DFT results

With DSH, we obtain for trigonal Ag$_{3}$C$_{6}$KN$_{6}$Zn in P312 (at the lattice parameters of KAg$_{3}$CdC$_{6}$N$_{6}$) a calculated band gap of 6.25 eV.
With CAM-B3LYP, we obtain for triclinic C$_{9}$H$_{7}$As$_{3}$ in P$\bar{1}$ a calculated band gap of 4.12 eV.
Calculations on monoclinic AgCrTe$_{4}$ in P2/m with r2SCAN meta-GGA yield a magnetization M of 0.00 Bohr magnetons per atom.
Calculations on monoclinic Ge$_{2}$HfO$_{8}$Ti in C2/m (at the lattice parameters of HfSnGe$_{2}$O$_{8}$) with r2SCAN meta-GGA yield a Voigt–Reuss–Hill shear modulus of 120.8 GPa, an E$_{Hill}$ of 302.1 GPa, a Poisson's ratio (Hill) of 0.250, a polycrystalline longitudinal sound velocity of 7.530 km s⁻¹ and a transverse elastic wave velocity in the polycrystal of 4.348 km s⁻¹.
With r2SCAN meta-GGA, we obtain for orthorhombic InPd$_{2}$Pt$_{3}$ in Fddd ((001) in-plane biaxial strain of -3%, no out-of-plane cell relaxation) (remark: doubtful) an E$_{strain}$ of 45.25 meV/atom.
With HSE06 hybrid DFT, we obtain for hexagonal AsCHf$_{2}$ in P6$_{3}$/mmc ((0001)-plane biaxial strain: +2%) a calculated band gap of 0.00 eV.
With GFN1-xTB (tight binding), we obtain for TaWMo2Se8 in Imm2 a D(E) averaged from about 0.4 eV below to about 0.4 eV above E$_{F}$ of 0.371 states/eV per atom.
With optPBE-vdW, we obtain for L12 Fe3Ga in Pm-3m (+1.5% uniaxial strain along [111]) an average volume per atom of 12.4 A^3/atom. Measurements on unstrained Fe3Ga (Pm-3m) find a volume of 12.67 Å³/atom (diffraction).
Calculations on rhombohedral CoMoW$_{2}$ in R$\bar{3}$m with r2SCAN meta-GGA yield an a-axis lattice constant of 2.724 Å, a lattice constant c of 27.91 Å, a density of 14.51 g/cc and an average nearest-neighbour interatomic distance of 2.691 Å.
Calculations on ZnTl3AsSe4 in P1 (on the lattice of ZnIn3AsSe4) with DFT (PBEsol) (remark: doubtful: the gap is so narrow that the bands may be crossed or inverted) yield a calculated band gap of 0.07 eV.
With DFT (PBEsol), we obtain for tetragonal Np$_{2}$Pt$_{2}$Sn in P4/mbm a calculated band gap of 0.00 eV.
Calculations on hexagonal GaMnOs$_{6}$ in P$\bar{6}$m2 with MACE-MPA-0 (machine-learned potential) (remark: without LO-TO splitting) yield a highest phonon wavenumber at q = 0 (without LO–TO splitting) of 220 1/cm.
Calculations on cubic GeMn$_{3}$ in Pm$\bar{3}$n with PBEsol+SOC yield a D(E) averaged from about 0.2 eV below to about 0.2 eV above E$_{F}$ of 1.497 states/eV per atom, a largest on-site spin moment of 0.684 μ_B and a maximum magnitude of the site-projected orbital moment of 0.011 μ_B. In experiments on GeMn3 (P63/mmc), the ordered moment is 2.2 μB (for Mn, give or take 0.1, at 10 K, by polarised neutron diffraction, on a single crystal).
With optB86b-vdW, we obtain for trigonal Sr$_{2}$CN$_{2}$H$_{2}$ in P$\bar{3}$m1 a CBM effective mass of 0.84 m0.
With rVV10, we obtain for monoclinic C$_{5}$H$_{6}$O$_{2}$ in P2$_{1}$/c (remark: doubtful: two programs disagree under rVV10) an average volume per atom of 8.6 A^3/atom. Measurements on it find a volume of 9.14 Å³/atom (163 K, diffraction).
With HSE06+D3, we obtain for triclinic ordered SiS$_{1.5}$Se$_{0.5}$ in P$\bar{1}$ (P$\bar{1}$ ordering, 0% unlike pairs) a calculated band gap of 3.70 eV.
With DFT (PBEsol), we obtain for tetragonal MgPt$_{5}$Sn in P4/mmm an average volume per atom of 16.7 A^3/atom.
Calculations on tetragonal FeNiPt$_{6}$ in P4/mmm ((001) in-plane biaxial strain of +2%, no out-of-plane cell relaxation) with WC (remark: doubtful) yield a spin polarisation near the Fermi level of -24.37 %.
With r2SCAN meta-GGA, we obtain for TiNi4Zn2Ge in Immm a formation energy of -0.30 eV/atom.
With optB88-vdW, we obtain for trigonal NbSSe$_{7}$W$_{3}$ in P3m1 (at 3 gigapascals) a calculated band gap of 0.00 eV.
Calculations on tetragonal AsGaO$_{2}$S in P4mm with MS1 yield a CBM effective mass of 0.26 m0.
With PET-OMat-S (machine-learned potential), we obtain for orthorhombic Ag$_{4}$Co in Ibam (uniaxial [100] strain of +1.5%) an average volume per atom of 17.0 A^3/atom.
With HSE06 hybrid DFT, we obtain for WO3 in Pbcn (at 8 GPa) a distance from oxygen to the furthest atom in its first coordination sphere of 1.962 Å and a (V − V$_{0}$)/V$_{0}$ of -11.25 %.
Calculations on monoclinic CHgN$_{2}$ in P2$_{1}$/c ((001)-plane biaxial strain: -1%) with HSE06 hybrid DFT yield an energy at which optical absorption first reaches 10 per micrometre of 4.086 eV, a reflectivity R(λ = 589 nm) of 14.02 %, a 589 nm refractive index of 2.197, a 589 nm extinction coefficient of 0.000, a 193 nm refractive index of 2.122 and a 193 nm extinction coefficient of 0.656.